* orthorhombic calcium zirconate (Pnma, No. 62): DFT-PBEsol lattice constant a 5.745 Å, lattice constant b 7.973 Å, lattice constant c 5.551 Å; vs expt.: a = 4.02 Å (perovskite, pseudocubic cell, on the paper's own axes)
* Zr8CO3 (C2/m, No. 12), neutral vacancy on the Zr sublattice (V(Zr)) (site 1 of 3), 36-atom cell, from the pure elements: DFT-PBEsol formation energy 3.46 eV
* BaGaSbF (P4/nmm, No. 129), (100)-oriented surface, 4.8 Å film: DFT (r2SCAN) (remark: doubtful) density of states within about 0.2 eV of the Fermi level 0.590 states/eV per atom
* TiSn2TaS8 (P2/m), sheet, 2 layers: r2SCAN+D3(BJ)-ATM cleavage energy 0.27 J/m²
* KBaBi, (11-20) thin film, about 12 Å thick: DFT (r2SCAN) electron affinity 2.34 eV
* Ta2NbW2Mo (I4mm, No. 107): DFT (r2SCAN) formation energy -0.11 eV per atom
* Ho2CF2, (11-20) thin film, about 7 Å thick, with Y for the outermost Ho: hybrid DFT (HSE06) ionization energy 3.25 eV
* Ga4NP2As (Cm), (010) surface, 5.6 Å film: hybrid DFT (HSE06) ionization energy 5.80 eV
* Mn4SnO8 (C2/m, No. 12), neutral vacancy on the O sublattice (V(O)) (site 1 of 3), 26-atom cell: r2SCAN0 (remark: not the ground state) calculated widest gap near the Fermi level 2.791 eV, calculated gap between filled and empty levels 2.791 eV, net spin moment of the cell 32 μB, largest spin moment on one atom 3.624 μB
* Au2ZnAl2 (Pmmn, No. 59), (100)-oriented surface, 10.7 Å film: PET-MAD-S 1.6 (machine-learned potential) surface energy 1.04 J/m²
* Ba2AuO2I (R-3m, No. 166), (11-20)-oriented surface, 6.5 Å film: sX-LDA electron affinity 2.01 eV
* KNa2AsO4 (I-42m, No. 121): DFT (r2SCAN) formation energy -1.92 eV per atom
* β-molybdenum digermanide (I4/mmm, No. 139), Cd on the Ge site (Cd(Ge)), 25% Cd: DFT (r2SCAN) density of states within about 0.4 eV of the Fermi level 0.543 states/eV per atom
* CsRbHgF6 (P3m1, No. 156), neutral Cs self-interstitial (Cs(i)), 27-atom cell, from the pure elements: DFT (r2SCAN) formation energy -2.61 eV
* mitrofanovite Pt3Te4, (11-20)-oriented surface, 6.0 Å film: DFT (r2SCAN) calculated band gap 0.00 eV; vs expt.: bulk Pt3Te4 (trigonal layered mitrofanovite, R-3m): band gap 0 eV (metallic, no gap)
* IrMoO5 (Amm2), Ta substituting for Ir, 1 in 4: MS-PBEl (remark: doubtful) density of states within about 0.4 eV of the Fermi level 0.334 states/eV per atom
* TaW3 (Immm, No. 71), (010)-oriented surface, 9.0 Å film: EAM (force field) surface energy 2.41 J/m²
* Mg5Sc4 (I4/mmm, No. 139), In on the Mg site (In(Mg)) (next to 8 Mg and 4 Sc), 5% In: hybrid DFT (HSE06) density of states within about 0.4 eV of the Fermi level 0.654 states/eV per atom
* Ru2Ir3Co2 (C2/m, No. 12), (100)-oriented surface, 4.3 Å film: vdW-DF2 (remark: doubtful: it includes the strain energy of another functional's geometry) surface energy 2.05 J/m²
* RhCoP (P4/nmm, No. 129), (100)-oriented surface, 8.7 Å film: DFT (r2SCAN) work function 4.94 eV
* LiCaGaF6 (P312, No. 149): DFT-PBEsol shear modulus (Hill average) 32.98 GPa, Young's modulus (Hill average) 85.07 GPa, elastic constant C11 109.0 GPa, elastic constant C12 44.98 GPa, elastic constant C13 50.49 GPa
* Ir5Ge7 (I4mm), neutral Ge vacancy (site 1 of 3), 36-atom cell: r2SCAN+SOC density of states within about 0.4 eV of the Fermi level 0.338 states/eV per atom
* MoPd2 (Cmcm), (100) surface, 8.2 Å film: SOGGA (remark: doubtful: it includes the strain energy of another functional's geometry) surface energy 2.74 J/m²
* NbNi2Al (P4/mmm, No. 123), (110)-oriented surface, 9.8 Å film: DFT (r2SCAN) calculated band gap 0.00 eV; vs expt.: bulk NbNi2Al (Heusler, Fm-3m): band gap 0 eV (a metal, no gap)
* TiVO3 (R3c, No. 161): hybrid DFT (HSE06) (remark: not the ground state) calculated band gap 0.71 eV
* iridium monoboride (P4/nmm, No. 129), (100)-oriented surface, 4.3 Å film: HISS (remark: doubtful: it includes the strain energy of another functional's geometry) surface energy 2.72 J/m²
* β-lithium orthotantalate (C2/c, No. 15), S on the O site (S(O)) (site 4 of 4), 1 in 16: hybrid DFT (HSE06) calculated widest gap near the Fermi level 4.306 eV, calculated gap between filled and empty levels 4.306 eV; vs expt.: undoped Li3TaO4 (C2/c): smallest direct gap 4.85 eV (diffuse reflectance)
* RuPtO4 (P21/c): TM density of states within about 0.4 eV of the Fermi level 0.466 states/eV per atom
* Zr2ZnN (R-3m, No. 166), (11-20)-oriented surface, 8.1 Å film: hybrid DFT (HSE06) (remark: doubtful: it includes the strain energy of another functional's geometry) surface energy 1.95 J/m²
* Au2SnSb (R-3m, No. 166), (11-20)-oriented surface, 14.2 Å film: DFT (r2SCAN) calculated band gap 0.00 eV
* CdZn3Se3Te (R3m, No. 160): EV93 calculated widest gap near the Fermi level 1.445 eV, calculated gap between filled and empty levels 1.445 eV
* TaPd3 (Pmmn, No. 59), (001)-oriented surface, 4.8 Å film: MS-PBEl (remark: doubtful: it includes the strain energy of another functional's geometry) surface energy 1.71 J/m²